Simulation summary

According to r²SCAN + spin-orbit coupling, ordered Ge₀.₄₃₇₅Si₀.₅₆₂₅ in P1, triclinic has a r2SCAN+SOC band gap of 0.68 eV.
As measured, ZnO (P63mc) has a band gap of 3.37 eV (wurtzite, bulk). At the r²SCAN + spin-orbit coupling level, wurtzite ZnO in P63mc shows a r2SCAN+SOC band gap of 1.22 eV.
At the r²SCAN + spin-orbit coupling level, MgTaIrZn in F-43m shows a r2SCAN+SOC band gap of 0.10 eV.
In the lab, Y2O2S (P-3m1) shows a band gap of 4.6 eV. At the r²SCAN + spin-orbit coupling level, diyttrium dioxide sulfide (Y₂O₂S) in Immm, orthorhombic shows a r2SCAN+SOC band gap of 3.52 eV.
At the r²SCAN + spin-orbit coupling level, C7H11NOS in P-1 shows a r2SCAN+SOC band gap of 4.24 eV.
According to r²SCAN + spin-orbit coupling, Sn₂TeBr₂ in R-3m, rhombohedral has a r2SCAN+SOC band gap of 1.22 eV.
At the r²SCAN + spin-orbit coupling level, ZrPoO in P4/nmm, tetragonal shows a r2SCAN+SOC band gap of 0.00 eV.
At the r²SCAN + spin-orbit coupling level, LiFrSe in P4/nmm, tetragonal shows a r2SCAN+SOC band gap of 2.48 eV.
According to r²SCAN + spin-orbit coupling, Cs2CdH4 in Pnma has a r2SCAN+SOC band gap of 4.23 eV.
At the r²SCAN + spin-orbit coupling level, C₁₅H₁₄F₂N₂Si in P-1, triclinic shows a r2SCAN+SOC band gap of 2.00 eV.
At the r²SCAN + spin-orbit coupling level, Pb₂Ag₂RbF₇ in Immm, orthorhombic shows a r2SCAN+SOC band gap of 1.61 eV.
At the r²SCAN + spin-orbit coupling level, Y₇LaO₁₂ in C2/c, monoclinic shows a r2SCAN+SOC band gap of 4.59 eV.